Simulation summary

Compound	Space group	System	measured	Functional	Remark	Cell volume per atom [Å³/atom]
face-centered cubic Ti	-	external pressure of 2 GPa	Ti (P63/mmc) at ambient pressure: volume 17.64 Å³/atom (diffraction)	GFN1-xTB (tight binding)	-	18.1
ordered W0.5Mo0.5SSe	P-3m1	+0.5% axial strain in the [1-100] direction	-	PBE+D3(BJ)	-	18.6
Ge2N4Si	P2_1/m	(001)-plane biaxial strain: +2%	-	LDA	-	11.8
Ge2Ta	Pnma	-	Ge2Ta (P6222): volume 15.79 Å³/atom (diffraction)	MACE-MPA-0 (machine-learned potential)	-	16.9
HgPb	R-3m	-	-	LDA	-	25.8
ordered MgSn0.5Si0.5N2	I-4	(100)-plane biaxial strain: +1.5%	-	PBEsol	-	12.4
rock-salt TiN	Fm-3m	-	volume 9.49 Å³/atom (diffraction)	LDA	-	9.1
ordered Mg0.75Zn0.25S0.75Se0.25	Pmm2	-	-	WC	-	22.8
CdO2Sr	P4/mmm	-	-	rVV10	-	15.6
PbS5Sn4	I4/mmm	-	-	SevenNet-l3i5 (machine-learned potential)	-	25.4
GeIScSe2	I-4m2	(001)-plane biaxial strain: -0.8%	-	SevenNet-l3i5 (machine-learned potential)	-	31.1
Ge2SSe	Pmn21	+1.2% biaxial strain in the (010) plane	-	rev-vdW-DF2	-	22.7
Al2AsBi	P3m1	-	-	PBE	-	28.1
InGaSbAs	P3m1	-	-	PET-OMAD-S+D3(BJ) (machine-learned potential)	-	27.5
PtRh3	Imm2	-	-	PBEsol	-	14.1
AlMoTi	P3m1	-	-	PBEsol	-	15.7
MgNiO2	R-3m	-	-	rigid-ion Morse (force field)	-	9.4
BiGaGeSe4	I-4m2	-	-	LDA	-	23.6
CaLiPb2	F-43m	-	-	PBEsol	-	27.5
anatase-type ZrO2	I41/amd	-	ZrO2 (P21/c): volume 11.73 Å³/atom (298 K, diffraction)	rigid-ion Morse (force field)	-	14.2
AlNi3	Fm-3m	-	-	PBEsol	-	11.0
MoO9Re2	I4/mmm	I4/mmm chemical order, 67% hetero-pairs	-	PBE	-	13.6
ordered MgZr0.5Ti0.5O3	Fm-3m	-	-	MACE-MPA-0 (machine-learned potential)	-	12.7
1T-Se2Ti	-	(0001)-plane biaxial strain: -1%	unstrained Se2Ti (P-3m1): volume 21.60 Å³/atom (diffraction)	PBE+D3(BJ)	-	20.2
ordered ReSe1.5Te0.5	P3m1	-	-	PBE+D3(BJ)	doubtful	20.5
Ir2O5Pb2	P4/mmm	-	-	PBEsol	-	13.7
CoPdSe2	R-3m	(0001)-plane biaxial strain: +1.2%	-	PBEsol	-	17.9
ordered Sc0.5Ga0.5N	P3m1	-	-	PBE	-	13.2
AlN	-	-	volume 10.43 Å³/atom (diffraction)	PBEsol	-	10.5
B1 ClRb	-	external pressure of 3 GPa	ClRb (Fm-3m) at ambient pressure: volume 35.63 Å³/atom (diffraction)	r2SCAN	-	31.8
ordered GaTe0.25Se0.5S0.25	P3m1	(0001)-plane biaxial strain: -2.4%	-	RPBE+D3	-	25.3
S2SeSn3	P-3m1	-	-	PBE	-	26.5